First-principles data

Q: What does MACE-MPA-0 (machine-learned potential) give for La2AuAl7 (space group P-4m2)?
A: The enthalpy of formation is -0.48 eV per atom.

Task: estimate the LC-ωPBE result for RbAlSe2 (space group R-3m, no. 166).
Answer: computed minimum direct band gap 7.657 eV

Task: estimate the LAK result for Hf4AlN2Te (space group P-6m2).
Answer: volume 16.6 A^3/atom

Q: What does r2SCAN meta-GGA give for ZrSiC2 (space group Pmn21, no. 31)?
A: The density ρ is 5.054 g/cc, the mean nearest-neighbour distance is 1.956 Å, the length of lattice vector a is 3.323 Å, the unit-cell parameter b is 7.992 Å, the unit-cell edge length c is 3.546 Å and the ⟨dNN⟩ (Zr site, 4-fold coordination) is 2.326 Å.

Task: estimate the r2SCAN meta-GGA result for MgScCuTe3 (space group P21/m, no. 11).
Answer: electron effective mass m* 0.47 mₑ

Task: estimate the DFT-LDA result for Au2Al2Se3Te (space group C2, no. 5).
Answer: volume 24.2 A^3/atom

Task: estimate the GFN1-xTB (tight binding) result for Cu3AgCl4 (space group I-42m, no. 121) (-0.8% biaxial strain parallel to (001)).
Answer: volume 22.2 A^3/atom

Q: What does r2SCAN meta-GGA give for LaGeAl (space group P-6m2) (remark: doubtful)?
A: The direction-averaged Drude plasma frequency is 2.335 eV, the basal-plane Drude plasma energy ħω_p is 2.422 eV and the ħω_p,c is 2.149 eV.

Task: estimate the SevenNet-0 (machine-learned potential) result for PbCdSnS3 (space group P3m1, no. 156).
Answer: volume 24.4 A^3/atom

Q: What does r²SCAN+D3(BJ)-ATM give for ZnSe (zinc monoselenide) (space group P42/mnm, no. 136)?
A: The volume is 23.6 A^3/atom.
In the lab, ZnSe (F-43m) shows a volume of 22.55 Å³/atom (diffraction).

Q: What does DFT (PBEsol) give for CuGeSbTe (space group R3m, no. 160)?
A: The volume is 26.7 A^3/atom.

Task: estimate the PET-MAD-S 1.6 (machine-learned potential) result for Na2AuBr (space group Fm-3m, no. 225).
Answer: Hill-averaged shear modulus GH 11.92 GPa, Young's modulus E in the Hill approximation 30.39 GPa, elastic stiffness coefficient c11 59.02 GPa, elastic stiffness coefficient c12 4.29 GPa, elastic stiffness coefficient c44 6.30 GPa and Poisson's ratio (Hill) 0.275

Q: What does PBEsol+D3(BJ) give for NaAlTe2 (space group P-4m2)?
A: The computed band gap is 1.08 eV.

Task: estimate the HISS+SOC result for Rb2Ca2SbBi (space group P4mm).
Answer: computed minimum direct band gap 1.577 eV, Hill-averaged shear modulus GH 9.88 GPa, Young's modulus E in the Hill approximation 25.08 GPa, elastic stiffness coefficient c11 38.54 GPa, elastic stiffness coefficient c12 3.73 GPa and elastic stiffness coefficient c13 12.42 GPa

Task: estimate the HSE06 hybrid DFT result for CoNiCuSn2 (space group P3m1, no. 156).
Answer: volume 15.5 A^3/atom

Task: estimate the r2SCAN meta-GGA result for Ta2Tl (space group I4/mmm).
Answer: electronic DOS in a window of about ±0.2 eV centered on the Fermi energy 0.643 states/eV per atom and average vF 4.361 10⁵ m/s

Task: estimate the PET-OMAD-S (machine-learned potential) result for Sn3Pb (space group Pm-3m).
Answer: bulk modulus K 51 GPa

Q: What does revTPSS give for Ca2Y4Pt5Au (space group I4/mmm, no. 139)?
A: The electronic DOS in a window of about ±0.4 eV centered on the Fermi energy is 0.524 states/eV per atom.

Q: What does DFT (PBEsol) give for K2AgNbO4 (space group I-4, no. 82)?
A: The lowest zone-center optical phonon frequency (negative if imaginary) is 55.98 cm^-1, the one-third of the trace of the high-frequency dielectric tensor is 3.296, the zero-frequency electronic refractive index (directional average) is 1.815 and the birefringence (ne − no) is 0.038.

Task: estimate the r2SCAN meta-GGA result for HfAl5 (space group Cmmm).
Answer: length of lattice vector a 4.024 Å, unit-cell parameter b 12.58 Å, unit-cell edge length c 3.951 Å, density ρ 5.205 g/cc and mean nearest-neighbour distance 2.820 Å

Task: estimate the DFT (PBEsol) result for LaCuZnGa2 (space group I-4m2, no. 119).
Answer: volume 18.4 A^3/atom

Q: What does HSE06 hybrid DFT give for LaPt2Al3 (space group P6/mmm, no. 191)?
A: The volume is 18.5 A^3/atom.

Task: estimate the DFT (PBEsol) result for Ta2WMoC4 (space group Pmm2, no. 25).
Answer: enthalpy of formation -0.24 eV per atom

Q: What does DFT (PBEsol) give for CrAlCl6 (space group R-3, no. 148)?
A: The enthalpy of formation is -1.26 eV per atom.